Simulation summary

LAK predicts that Ga5Mn4Ni in P4/mmm has a magnetization M of 1.23 μB per atom.

r²SCAN+rVV10 predicts that Au3Ni4 in I4/mmm (in the ferromagnetic phase) has a magnetization M of 0.39 μB per atom.

PBEsol gives NiAg2Mn2O6 in R3 (at 2 GPa) a magnetization M of 0.18 μB per atom.

PBEsol gives Co3PtCu4 in P2/m (+0.8% biaxial strain in the (001) plane) a magnetization M of 0.61 μB per atom.

LDA predicts that paramontroseite O2V in Pnma (under uniaxial strain of +2% in the [001] direction, other dimensions fixed) has a magnetization M of 0.33 μB per atom.

PBEsol gives Al3U in Pm-3m (remark: not the ground state) a magnetization M of 0.56 μB per atom.

PBEsol gives CoNi3 in I4/mmm a magnetization M of 0.87 μB per atom. When CoNi3 (alloy, Fm-3m) is measured, the saturation moment per atom is 0.9625 μB (magnetic induction).

PBEsol predicts that CoCuFeNi in Pmm2 (+1.5% biaxial strain parallel to (001)) has a magnetization M of 1.18 μB per atom.

rMGGAC predicts that Ba2MnNbO6 in Fm-3m (ferromagnetic (111) sheets with alternating magnetization) has a magnetization M of 0.00 μB per atom.

HLE17 gives Au2Ge2Np in I4/mmm (+0.75% uniaxial deformation along [100]) (remark: not the ground state; doubtful: the cells may be in different spin or electronic states, so their differences needn't come from the stated change) a magnetization M of 0.92 μB per atom.

r2SCAN predicts that LiO6OsSc2 in P2_1/c has a magnetization M of 0.30 μB per atom.

PBEsol+SOC predicts that Cu3FeNi2Pd2 in P4mm has a magnetization M of 0.51 μB per atom.

mBEEF gives Fe3Co2Ni7 in C2 a magnetization M of 1.45 μB per atom.

r2SCAN predicts that Co6BSnPb in P42/mmc has a magnetization M of 0.81 μB per atom.

PBEsol predicts that Ag3Au4Co2In in Amm2 (remark: not the ground state) has a magnetization M of 0.35 μB per atom.

BEEF-vdW predicts that CrRh2Te4 in C2/m (under biaxial strain of -3% in the (100) plane, other dimensions fixed) has a magnetization M of 0.34 μB per atom.